Calculated properties

## Mg-Sc-Ni compound Mg2ScNi9 (R-3m, #166), Li dopant on a Mg site, 1 in every 6 substituted
MACE-MPA-0 (machine-learned potential) results
ΔE_sub: 0.57 eV

## ordered In0.25Ga0.75 (I4/mmm, #139), (100) face, 10.2 Å thick layer
hybrid DFT (HSE06) results
computed electronic band gap: 0.00 eV

## InSiTe3, 2D form
HSEsol results
ionization energy: 5.72 eV

## Hf-Rh-Cu compound Hf3RhCu2, (110)-oriented slab, ~9 Å slab cut parallel to {110} of the cubic parent structure, with Ni occupying the outermost Cu sites
rev-vdW-DF2 results
work function: 4.16 eV

## NdScGe (neodymium scandium germanide) (I4/mmm, #139), (001) face, 7.9 Å thick layer
DFT-PBEsol results
⟨dNN⟩: 2.953 Å
slab thickness d between the centres of the outermost atoms: 5.473 Å
shortest interatomic distance d_min: 2.878 Å

## Ag-Au-Sn compound AgAuSn (F-43m, #216)
SevenNet-l3i5 (machine-learned potential) results
remark: without LO-TO splitting
highest optical phonon frequency at Γ: 105 cm-1

## ordered Ta0.5Nb0.5As0.5P0.5 (Cc, #9), Si dopant on an As site (site 1 of 2), 1 in every 8 substituted
hybrid DFT (HSE06) results
computed gap between the highest occupied and lowest unoccupied levels: 0.000 eV

## PdNaO6I (P312, #149), (11-20) face, 10.3 Å thick layer
DFT-PBEsol results
ionization energy: 6.51 eV

## LiTaCoGa (F-43m)
MACE-MPA-0 (machine-learned potential) results
remark: without LO-TO splitting
highest optical phonon frequency at Γ: 499 cm-1

## YScSb (yttrium scandium antimonide) (P4/nmm, #129), (100) face, 8.6 Å thick layer
DFT (r2SCAN) results
DOS within ~0.2 eV of EF: 1.136 states/eV per atom

## MnAu14Ge (Amm2)
DFT (LDA) results
DOS within ~0.4 eV of EF: 0.380 states/eV per atom
DOS spin polarization near EF: -12.63 %
highest spin magnetic moment among all atomic sites: 4.055 μB

## Mg-Cu-In compound MgCuIn4 (I4/mcm, #140), Li dopant on a Mg site, 1 in every 4 substituted
HSE03 results
remark: doubtful
DOS within ~0.4 eV of EF: 0.298 states/eV per atom

## Ge2O3 (R-3), sheet, 1 layer
G0W0+BSE results
lowest direct exciton binding energy: 1.529 eV
lowest optically allowed excitonic transition energy: 4.921 eV

## Ba-Ag-Sn compound Ba2Ag3Sn5 (C222, #21)
DFT (r2SCAN) results
DOS within ~0.4 eV of EF: 0.343 states/eV per atom

## Sc2CrO6 (scandium chromium oxide) (I-42m, #121)
GW (G0W0@r²SCAN) results
computed electronic band gap: 3.75 eV

## TaZr7C4N4 (Pm, #6)
MACE-MPA-0 (machine-learned potential) results
E_f: -1.20 eV/atom

## HfNiSiGe (Pm)
mBEEF results
DOS within ~0.4 eV of EF: 0.261 states/eV per atom

## ordered CdSn0.5Ge0.5P2 (I-4, #82), (100) face, 14.5 Å thick layer
DFT (r2SCAN) results
electron affinity: 4.06 eV

## Al3PAs2 (Cmc21, #36), (010) face, 10.3 Å thick layer
TPSS results
electron affinity: 3.77 eV

## Bi3Y6TeSe2 (C2/m, #12)
DFT-PBEsol results
B0: 68 GPa

## SnO2 (tin oxide) (I41/amd, #141)
LAK results
remark: doubtful
hole effective mass mh* harmonically averaged over directions: 3.114 mₑ

## Sn2HfF8 (tin hafnium fluoride), Ga dopant on a Sn site in a sheet, 1 in every 8 substituted
DFT-PBEsol results
ΔE_sub: 1.21 eV

## CdZn2Se3, sheet
hybrid DFT (HSE06) results
computed largest spacing between adjacent energy levels near the Fermi level: 3.180 eV
computed gap between the highest occupied and lowest unoccupied levels: 3.180 eV

## FeCoNi3 (I4mm), (110) surface, 3.5 Å film
hybrid DFT (HSE06) results
remark: doubtful: the cells may be in different spin or electronic states, so their differences needn't come from the stated change
net magnetization: 1.60 μB/atom

## GeSb2Te4 (R3m, #160), Pd dopant on a Ge site, 1 in every 7 substituted
TASK results
remark: doubtful: the moment doesn't fit the electron count, so bands are partly filled on this k-mesh
computed largest spacing between adjacent energy levels near the Fermi level: 0.329 eV
computed gap between the highest occupied and lowest unoccupied levels: 0.000 eV

## InLaPo2 (Amm2, #38), (010) face, 8.9 Å thick layer
DFT-PBEsol results
surface energy γ: 0.61 J m⁻²

## In5Bi (R32), neutral In vacancy (next to 3 Bi and 9 In), 24-atom cell, In-rich
DFT-PBEsol results
remark: doubtful
defect formation energy: 0.42 eV

## 1T-TiTe2 (P-3m1)
r²SCAN+D3(BJ) results
unit cell dimension a: 3.779 Å
unit-cell parameter c: 6.549 Å
measured: a = 3.767, c = 6.492 Å (single crystal)

## Ag-Pd-Sn compound Ag3Pd2Sn (C2, #5)
DFT (r2SCAN) results
DOS within ~0.4 eV of EF: 0.334 states/eV per atom
shear modulus (VRH average): 32.28 GPa
aggregate Young's modulus Y (VRH): 88.93 GPa
alloy formation enthalpy from the R32 parent compounds Pd5Sn and Ag5Sn: -21.81 meV/atom
isotropic Poisson ratio (VRH): 0.378
polycrystalline longitudinal sound velocity: 3.930 km/s

## Pd-Cu-In compound Pd8Cu2In (C2/m, #12)
DFT-PBEsol results
DOS within ~0.4 eV of EF: 0.963 states/eV per atom

## Ni2Pr2O3N (Fmmm, #69)
SevenNet-l3i5 (machine-learned potential) results
remark: doubtful: it relaxed to a cell whose proportions differ from the given one's by over 8%
atomic volume: 13.1 Å3/atom

## Fe-Pd compound FePd3 (R-3m, #166)
PBEsol+SOC results
DOS within ~0.2 eV of EF: 0.994 states/eV per atom
highest spin magnetic moment among all atomic sites: 3.016 μB
maximum on-site orbital magnetic moment (absolute value): 0.072 μB
measured: FePd3 (Cu3Au type, Pm-3m): ordered moment 2.7 μB (for Fe)